compound; space group; case; expt.; theory; remark; result
NbW7; P4/mmm; at 4 GPa; -; OFR2; -; atomic volume 15.7 Å^3/atom
titanium vanadium oxide TiV3O8; Pm, no. 6; [100]–[010] shear strain: +3.6%; -; r2SCAN; -; "maximum site-projected spin moment 1.081 μB; strain energy Es 1.461 meV atom⁻¹; shear stress component 0.787 GPa"
hafnium chromium niobium carbide HfCrNb2C4; C2/m, no. 12; ferromagnetic (110) sheets with alternating magnetization; -; MS-PBEl; -; net magnetic moment μ 0.00 μB per atom
MnNi2Pd2Cu3 intermetallic; P4mm, no. 99; -; -; r2SCAN; -; "DOS near EF (about ±0.2 eV) 0.690 states/eV per atom; spin polarization near the Fermi level -34.99 %; maximum site-projected spin moment 3.709 μB"
scandium cobalt gallium germanide Sc3CoGa3Ge2; P-62m, no. 189; ε_[1-100] = +1.5%, uniaxial; -; HSE06; -; "DOS near EF (about ±0.2 eV) 0.210 states/eV per atom; strain energy Es 1.894 meV atom⁻¹; uniaxial tensile stress (negative in compression) 2.406 GPa"
O3-NaScO2; -; [0001]–[1-100] shear strain: +6.75%; -; PBEsol; -; calculated smallest valence-to-conduction band gap at the same k-point 4.657 eV
α-quartz GeO2; P3121, no. 152; ε_[0001] = -1%, uniaxial; unstrained GeO2 (P3121): volume 13.54 Å³/atom (298 K, diffraction); PBEsol; -; atomic volume 13.6 Å^3/atom
Sc2Fe2CoAl intermetallic; C2/m, no. 12; (100) plane strained biaxially by +1%; -; PBEsol; -; "distance from cobalt to the furthest atom in its first coordination sphere 2.475 Å; perpendicular strain ε⊥ along the (100) normal -1.099 %"
Rh5Co intermetallic; P-3m1, no. 164; (0001) plane strained biaxially by -0.5%; -; rVV10; -; calculated VBM–CBM gap 0.00 eV
barium thallium niobium oxide Ba2TlNbO6; R-3, no. 148; -; -; HSE06; -; ΔEf -2.41 eV/atom
Cd3 Se4 Te1 Zn2; R3m, no. 160; -; -; PET-OMAD-S+D3(BJ) (machine-learned potential); -; atomic volume 26.0 Å^3/atom
nickel silver copper antimonide Ni5AgCu4Sb2; Cm, no. 8; -; -; MACE-MPA-0 (machine-learned potential); without LO-TO splitting; top zone-centre optical mode 220 1/cm
MgC2; P42/mnm; -0.8% biaxial strain in the (001) plane; -; MS2; -; calculated VBM–CBM gap 2.93 eV
bismuth aluminum hydride BiAlH6; Fm-3m, no. 225; -; -; r2SCAN+D3(BJ); -; DOS near EF (about ±0.2 eV) 0.070 states/eV per atom
RePd5 intermetallic; Cmmm, no. 65; -; -; optPBE-vdW; -; atomic volume 15.3 Å^3/atom
Ti4Ru2NiAl9 intermetallic; P4mm, no. 99; ε_[001] = +1%, uniaxial; -; rMS-RPBEl; -; DOS near EF (about ±0.4 eV) 0.661 states/eV per atom
Ga2 Ge1 In2 Sn1 Te6; Amm2, no. 38; -; -; HSE06; -; DOS near EF (about ±0.4 eV) 0.335 states/eV per atom
K2V6O13; C2/m; -; -; r2SCAN; -; net magnetic moment μ 0.29 μB per atom
Ir2C; Pnnm; on the lattice of Co2C; -; r2SCAN; -; DOS near EF (about ±0.2 eV) 0.294 states/eV per atom
lanthanum manganese aluminum oxide La2MnAlO6; P4/mmm, no. 123; -; -; HSE06; -; net magnetic moment μ 0.40 μB per atom
FePd3Ni4 intermetallic; I4/mmm, no. 139; -; -; HISS; -; "DOS near EF (about ±0.2 eV) 0.263 states/eV per atom; spin polarization near the Fermi level -10.42 %; maximum site-projected spin moment 3.587 μB"
strontium palladium arsenide Sr2Pd4As3; I-4m2, no. 119; (001) plane strained biaxially by -0.5%; -; PET-OMat-S (machine-learned potential); -; "strain energy Es 0.352 meV atom⁻¹; average in-plane stress (tensile positive) -0.453 GPa"
Co6LiZnGa4 intermetallic; I4/mmm, no. 139; (100) plane strained biaxially by -0.5%; -; HSE06; -; "DOS near EF (about ±0.4 eV) 0.282 states/eV per atom; strain energy Es 0.644 meV atom⁻¹; average in-plane stress (tensile positive) -1.818 GPa"
BaCd2; Imma; -; -; PBEsol; -; "DOS near EF (about ±0.4 eV) 0.774 states/eV per atom; VRH shear modulus G 8.93 GPa; Young's modulus E in the Hill approximation 24.57 GPa; polycrystalline Poisson's ratio ν (Hill average) 0.375; longitudinal wave speed cL in a polycrystal 2.595 km s⁻¹; vt (polycrystal) 1.160 km s⁻¹"
barium iridium tin oxide BaIrSnO6; P312, no. 149; -; -; optB88-vdW; doubtful: it includes the strain energy of another functional's geometry; ΔEf -1.73 eV/atom
Co11Si5; Pm-3m; -; -; MACE-MPA-0 (machine-learned potential); -; "VRH shear modulus G 61.15 GPa; Young's modulus E in the Hill approximation 169.4 GPa; C11 263.8 GPa; C12 236.8 GPa; C44 145.4 GPa; polycrystalline Poisson's ratio ν (Hill average) 0.385"
B2 Nb4 Se1 Sn1; P-6m2, no. 187; -; -; r2SCAN; -; "cell parameter a 3.373 Å; lattice constant c 12.86 Å; density 7.743 g/cm³; average nearest-neighbor distance 2.407 Å"
francium rubidium tantalum telluride FrRb2TaTe4; P-42m, no. 111; ordered, space group P222, 67% unlike pairs; -; sX-LDA; doubtful: it includes the strain energy of another functional's geometry; energy relative to the I-42m ordering 8.460 meV atom⁻¹
RuIn2; P4/mmm; -; -; r2SCAN+rVV10; -; DOS near EF (about ±0.4 eV) 0.455 states/eV per atom
Ni2CuAl4 intermetallic; R-3m, no. 166; -; -; SCAN; doubtful: it includes the strain energy of another functional's geometry; ΔEf -0.57 eV/atom
tin silicide Sn9Si7; P3m1, no. 156; (0001) plane strained biaxially by +1.5%; -; PBEsol; -; "DOS near EF (about ±0.4 eV) 0.172 states/eV per atom; strain energy Es 4.269 meV atom⁻¹; average in-plane stress (tensile positive) 1.554 GPa"
lanthanum indium bismuth selenide LaIn2BiSe4; P2/m, no. 10; (010) plane strained biaxially by +2.4%; -; r2SCAN; -; "distance from indium to the furthest atom in its first coordination sphere 3.413 Å; perpendicular strain ε⊥ along the (010) normal -1.548 %"